Calculated properties

formula & symmetry & case & functional & remark & result & observed \\
\hline
TiRhCu & I4mm & neutral Cu-on-Ti antisite defect, 27-atom cell, from the pure elements & DFT-r2SCAN & - & formation energy 1.6 eV & - \\
AuCu3-type TbTl3 & - & - & DFT-PBEsol & not the ground state & volume 26 Å³ per atom & volume 25.61 Å³/atom (diffraction) \\
Ga8TeSe3S4 & Pm & neutral Ga-on-Se antisite defect (site 2 of 3), 32-atom cell, from the pure elements & DFT (LDA) & doubtful: it includes the strain energy of another functional's geometry & formation energy 2.9 eV & - \\
Ta5S8 & C2/m & - & SCAN+rVV10 & doubtful: it includes the strain energy of another functional's geometry & formation energy -1.1 eV per atom & - \\
Au14AgAl & P4/mmm & - & vdW-DF2 & - & density of states within about 0.4 eV of the Fermi level 0.285 states/eV per atom & - \\
ScTi2NbC4 & Imma & - & DFT-HSE06 & - & theoretical band gap 0.0 eV & - \\
Cr2MnZnF8 & C2/m & (100)-oriented surface, 10.2 Å film & r2SCAN+rVV10 & not the ground state & largest spin moment on one atom 4.372 μB & - \\
Ti4NiCu3 & Pmm2 & - & BLYP & - & density of states within about 0.4 eV of the Fermi level 0.662 states/eV per atom & - \\
Cs2ZnSi & Cmcm & neutral Si vacancy defect, 32-atom cell & DFT-HSE06 & doubtful: a hybrid seldom loses a moment, so this one has probably kept a false state from its start & theoretical widest gap near the Fermi level 0.394 eV; net spin moment of the cell 0.000 μB; largest spin moment on one atom 0.000 μB & - \\
TaNb2Rh3 & P4/mmm & neutral Ta vacancy, 24-atom cell & DFT-PBEsol & - & density of states within about 0.4 eV of the Fermi level 0.751 states/eV per atom & - \\
KAs2 & C2/m & substitutional Sr on the K site, 1 in 12 & DFT-PBEsol & - & substitution energy -0.2 eV & - \\
Pd2InSb & P21/c & (001)-oriented surface, 6.1 Å film & DFT-PBEsol & - & mean distance to the nearest neighbour 2.618 Å; distance between the film's outermost nuclei 5.384 Å; shortest distance between two atoms 2.585 Å & - \\
YAlSi & P-62m & (10-10) surface, 12.1 Å film & r2SCAN+SOC & - & density of states within about 0.2 eV of the Fermi level 0.581 states/eV per atom & - \\
Te2As2S & R-3m & - & HSE12s & - & theoretical smallest direct gap 1.032 eV & - \\
B2 TiRu & Pm-3m & - & OFR2 & - & density of states within about 0.4 eV of the Fermi level 0.270 states/eV per atom & - \\
wurtzite CdTe & - & neutral H interstitial defect, 36-atom cell, Te-rich & DFT (LDA) & doubtful: it includes the strain energy of another functional's geometry & formation energy 1.3 eV & - \\